Simulation summary

[GGA-PBEsol] Y-Au-In-Ga compound YAuInGa4 (P4/mmm, no. 123): volume = 19.8 Å³ per atom
[GGA-PBEsol] Ir-Pd-In compound IrPd3In4 (P4/mmm, no. 123): volume = 17.0 Å³ per atom
[HSEsol] TiNb3 (P4/nmm): volume = 17.2 Å³ per atom
[PET-OMat-S (machine-learned potential)] strontium carbide-II (C2/c, no. 15): volume = 19.5 Å³ per atom; vs experiment: volume = 19.25 Å³/atom (diffraction)
[GGA-PBEsol] nickel indium antimonide (Ni9In2Sb) (P-3m1, no. 164): volume = 12.4 Å³ per atom
[r²SCAN] barium silver telluride (BaAg2Te2) (I4/mmm, no. 139): volume = 29.5 Å³ per atom
[optPBE-vdW] Ti-Hf-Nb-Ru compound Ti2HfNbRu4 (P4/mmm, no. 123): volume = 15.7 Å³ per atom
[r²SCAN] ZnS (P63mc), at 2.5 GPa: volume = 19.0 Å³ per atom; vs experiment: ZnS (4-layer polytype, P63mc) at ambient pressure: volume = 19.81 Å³/atom (diffraction)
[SevenNet-l3i5 (machine-learned potential)] CdHgSe2 (P3m1): volume = 30.4 Å³ per atom
[PET-OMat-S (machine-learned potential)] ordered Hg0.25Cd0.75O (Pmmm, no. 47), +1.5% strain applied along the [010] axis: volume = 14.1 Å³ per atom
[LDA] bismuth(III) selenide (R-3c, no. 167): volume = 30.2 Å³ per atom; vs experiment: Bi2Se3 (R-3m): volume = 28.38 Å³/atom (diffraction)
[HSE06+D3] PtN2O2 (R-3m, no. 166): volume = 13.8 Å³ per atom
[BEEF-vdW] 2H-vanadium diselenide: volume = 22.4 Å³ per atom
[GFN1-xTB (tight binding)] ordered Ge0.125Si0.875 (I-42m, no. 121): volume = 22.3 Å³ per atom
[GGA-PBEsol] ordered Hg0.8Zn0.2Se0.4Te0.6 (R3m, no. 160), under biaxial strain of -3% in the (11-20) plane: volume = 30.0 Å³ per atom
[HISS] MoNb4N5 (P-6m2): volume = 10.4 Å³ per atom
[GGA-PBEsol] Na2AlGaTe4 (I-42m): volume = 27.8 Å³ per atom
[GAM] titanium silicide (Ti5Si) (Cmmm, no. 65): volume = 15.7 Å³ per atom
[LDA] Hf2GeS4Se2 (Cm, no. 8), -1.5% strain applied along the [010] axis: volume = 21.6 Å³ per atom
[LDA] gallium aluminum phosphide (GaAl2P3) (P3m1, no. 156), at 8 GPa: volume = 18.6 Å³ per atom
[r²SCAN] Sc3PtZn3Si2 (P-62m): volume = 16.8 Å³ per atom
[PET-MAD-S 1.6 (machine-learned potential)] WPd2 (Immm), +3% biaxial strain in the (001) plane: volume = 15.5 Å³ per atom
[GGA-PBEsol] L10 VPt, +1% strain applied along the [001] axis: volume = 13.9 Å³ per atom; vs experiment: unstrained VPt (P4/mmm): volume = 14.08 Å³/atom (diffraction)
[PET-MAD-S 1.6 (machine-learned potential)] zircon-type BTaO4: volume = 8.8 Å³ per atom; vs experiment: volume = 8.82 Å³/atom (diffraction)
[PET-MAD-S 1.6 (machine-learned potential)] NaAlPoTe (Ima2, no. 46): volume = 30.7 Å³ per atom
[r²SCAN] ordered Y2Sc0.5Al0.5N3 (C2/m, no. 12): volume = 13.2 Å³ per atom
[rMS-RPBEl] scandium hafnium nitride (Sc2HfN3) (P-3m1, no. 164): volume = 11.6 Å³ per atom
[r²SCAN] pyrite-type MgSe2: volume = 22.5 Å³ per atom
[GFN1-xTB (tight binding)] Al4NP2As (Amm2, no. 38): volume = 19.2 Å³ per atom
[HSE] MoPt4 (I4/m), +1% biaxial strain in the (001) plane: volume = 15.1 Å³ per atom
[SevenNet-l3i5 (machine-learned potential)] CaCo2SiGe (I4mm, no. 107): volume = 15.6 Å³ per atom
[HSEsol+SOC] Mo-Pt compound MoPt2 (Immm, no. 71), -3% strain applied along the [010] axis: volume = 14.5 Å³ per atom; vs experiment: unstrained MoPt2 (Immm): volume = 15.06 Å³/atom (diffraction)